Calculated properties

Q: What does MS1 give for the ZrCuGaSe₃(110) surface (space group Cmcm) (10.8 Å thin film) (remark: doubtful: it includes the strain energy of another functional's geometry)?
A: The surface energy is 0.39 J/m².

Task: estimate the SCAN result for Ag2Au6Sn (space group Imm2) (remark: doubtful: it includes the strain energy of another functional's geometry).
Answer: energy of mixing from Au8Sn and Ag8Sn in the I4/mmm structure -47.06 meV/atom

Task: estimate the PBEsol result for Mn substituting for Ti in TiS (space group P-6m2) (1 in 18).
Answer: density of states within about 0.4 eV of the Fermi level 0.362 states/eV per atom, spin polarisation near the Fermi level 13.62 %, net spin moment of the cell 2.626 μB and largest spin moment on one atom 2.905 μB

Task: estimate the r2SCAN-L result for Ti₁₀PdPt (space group C2/m).
Answer: density of states within about 0.4 eV of the Fermi level 1.368 states/eV per atom

Q: What does SOGGA11 give for B_Al in ZnAlSiN₃ (space group P1) (1 in every 6 substituted) (remark: doubtful: it includes the strain energy of another functional's geometry)?
A: The substitution energy is 2.00 eV.

Task: estimate the r2SCAN result for BaPdZn₂ (space group R3m).
Answer: formation energy -0.46 eV per atom

Q: What does HSE06+D3(BJ) give for a sheet of TaTe2 (space group R3m) (2 layers)?
A: The theoretical band gap is 0.00 eV.
In the lab, bulk TaTe2 (C2/m) shows a band gap of 0 eV (metallic, no gap).

Task: estimate the rev-vdW-DF2 result for neutral V_Al (site 2 of 3) in TiRh₄Al₃ (space group P4/mmm) (32-atom simulation cell).
Answer: density of states within about 0.4 eV of the Fermi level 0.378 states/eV per atom

Task: estimate the HSEsol result for N_O (site 2 of 2) in a sheet of molybdenum dichloride dioxide (1 in every 8 substituted).
Answer: electron affinity 7.33 eV

Task: estimate the PBEsol result for the YIrPtSi₂(100) surface (space group P4/nmm) (8.2 Å thin film).
Answer: density of states within about 0.2 eV of the Fermi level 0.542 states/eV per atom

Q: What does LDA give for Ag₆ZnO₈ (space group Fm3̄m) (remark: doubtful: it includes the strain energy of another functional's geometry)?
A: The formation energy is -0.49 eV per atom.

Q: What does r2SCAN+rVV10 give for CoTcCl₆ (space group P3̄1m)?
A: The lattice constant a is 6.108 Å and the lattice constant c is 5.859 Å.

Task: estimate the r2SCAN+D3(BJ) result for the Ag₂ZnF₅(001) surface (space group Cmcm) (15.9 Å thin film).
Answer: surface energy 0.36 J/m²

Q: What does HSE06 give for the ScCuSnSe₂Te(010) surface (space group Cmcm) (13.4 Å thin film)?
A: The electron affinity is 3.80 eV.

Task: estimate the PBEsol result for the (111) surface of In3Sn (space group Pm-3m) (5.4 Å film) (remark: doubtful).
Answer: density of states within about 0.2 eV of the Fermi level 0.428 states/eV per atom

Task: estimate the LDA result for Cu3Ge (space group Pm-3m).
Answer: density of states within about 0.2 eV of the Fermi level 0.316 states/eV per atom and mean Fermi velocity 9.876 10⁵ m/s

Task: estimate the PBEsol result for neutral W_Mn in VWMoMn (space group F4̄3m) (32-atom simulation cell) (remark: doubtful: the moment doesn't fit the electron count, so bands are partly filled on this k-mesh).
Answer: net spin moment of the cell 0.554 μB and largest spin moment on one atom 0.133 μB

Q: What does LDA give for the In₂AlNP₂(010) surface (space group Imm2) (9.8 Å thin film)?
A: The ionization energy is 4.66 eV.

Task: estimate the PBEsol result for Zr_Hf in ScHfN₂ (space group P4/mmm) (1 in every 8 substituted).
Answer: density of states within about 0.4 eV of the Fermi level 0.219 states/eV per atom

Q: What does PBEsol give for As_Bi (site 3 of 4) in MgBi₄O₈ (space group P1) (1 in every 8 substituted)?
A: The theoretical widest gap near the Fermi level is 1.301 eV and the theoretical gap between filled and empty levels is 0.685 eV.

Q: What does r2SCAN give for the (0001) surface of CoNi2Cu2 (space group P-3m1) (10.2 Å film)?
A: The work function is 4.91 eV.

Task: estimate the HSEsol result for KRuPb₂O₆ (space group P2₁/c).
Answer: density of states within about 0.4 eV of the Fermi level 0.141 states/eV per atom, spin polarisation near the Fermi level -29.89 % and largest spin moment on one atom 1.453 μB

Task: estimate the HSE06 result for the KAlTi₂O₆(110) surface (space group C2/c) (13.5 Å thin film).
Answer: ionization energy 6.92 eV

Task: estimate the r2SCAN result for neutral V_Co in Cs₂Pd₂CoS₄ (space group Fmmm) (36-atom host supercell, chemical potentials taken from the elemental phases).
Answer: formation energy 1.82 eV

Task: estimate the HISS result for the (010) surface of YScIn2N4 (space group P21/m) (6.6 Å film).
Answer: theoretical band gap 1.63 eV

Task: estimate the HSE06 result for the Mn₂CuAs₂O₈(001) surface (space group P1̄) (6.2 Å thin film).
Answer: largest spin moment on one atom 4.273 μB

Q: What does HSE06 give for the Sn₂Ge₃SeTe₄(100) surface (space group Imm2) (4.2 Å thin film)?
A: The theoretical smallest direct gap is 0.804 eV.

Q: What does SevenNet-l3i5 (machine-learned potential) give for V₃Ru₄Ni (space group I4/mmm)?
A: The volume is 13.4 Å³ per atom.

Task: estimate the r2SCAN result for neutral V_Se (site 4 of 4) in a sheet of ordered Hf₀.₇₅Ti₀.₂₅Se₂ (36-atom simulation cell).
Answer: work function 4.93 eV

Q: What does rVV10 give for a sheet of ZrReS4 (space group C2/m) (1 layer)?
A: The formation energy is -0.93 eV per atom.

Q: What does AM05 give for Sc2CoAl8 (space group P4/mmm)?
A: The density of states within about 0.4 eV of the Fermi level is 0.334 states/eV per atom.

Q: What does PBEsol give for Cu_Mg in magnesium acetylide (space group P4₂/mnm) (1 in every 16 substituted)?
A: The net spin moment of the cell is 1 μB and the largest spin moment on one atom is 0.454 μB.